Calculated properties

Crystal, Symmetry, System, Method, Result, experimental value
rhombohedral B2Al5P2As5, R3m, -, GGA-PBEsol, calculated smallest direct gap 0.371 eV, -
MnPS3, C2/m, +2.4% biaxial strain in the (001) plane, HSE, calculated smallest direct gap 2.922 eV; largest spin moment on one atom 4.469 μB, "unstrained MnPS3 (C2/m): optical gap = 2.94 eV (with localised transitions between d levels at lower energies, at 5 K), ordered moment = 4.43 μB (for Mn, by neutron diffraction)"
rhombohedral Al2PSb, R3m, -, GGA-PBEsol, calculated smallest direct gap 0.362 eV, -
tetragonal LiBSiO4, I-4, -, PBE0@PBE, calculated smallest direct gap 9.781 eV, -